DFT results

r2SCAN+U gives monoclinic NiMn4O8 (C2/m, no. 12) an atomic volume of 11.2 Å^3/atom. r²SCAN predicts that KBaSr4Ti4V2N12 (P4mm) has an atomic volume of 14.6 Å^3/atom. r²SCAN predicts that orthorhombic Ca2YP (Pmmn, no. 59) has an atomic volume of 33.6 Å^3/atom. r2SCAN+rVV10 gives cubic Ba2AuSb (Fm-3m, no. 225) an atomic volume of 34.4 Å^3/atom. r2SCAN+rVV10 predicts that trigonal MgAuInSe2 (P3m1, no. 156) has an atomic volume of 28.7 Å^3/atom. r²SCAN gives Cs2Au2Sn (I41/amd) an atomic volume of 38.2 Å^3/atom. r²SCAN predicts that Mn2Fe5GaN8 (I-4m2) has an atomic volume of 11.1 Å^3/atom. In the lab, Co2As2O7 (P-1) shows a volume of 11.81 Å³/atom (295 K, diffraction). r2SCAN+U gives monoclinic Co2As2O7 (C2, no. 5) an atomic volume of 11.9 Å^3/atom. r2SCAN+U gives Zn4TiO5 (Pm) an atomic volume of 11.9 Å^3/atom. r2SCAN+U gives Cs2FeO4 (Pnma) an atomic volume of 21.0 Å^3/atom. r²SCAN gives Cr9Ga2Si (P42/mmc) an atomic volume of 12.8 Å^3/atom. r²SCAN predicts that ScRhB (P-62m) has an atomic volume of 12.9 Å^3/atom.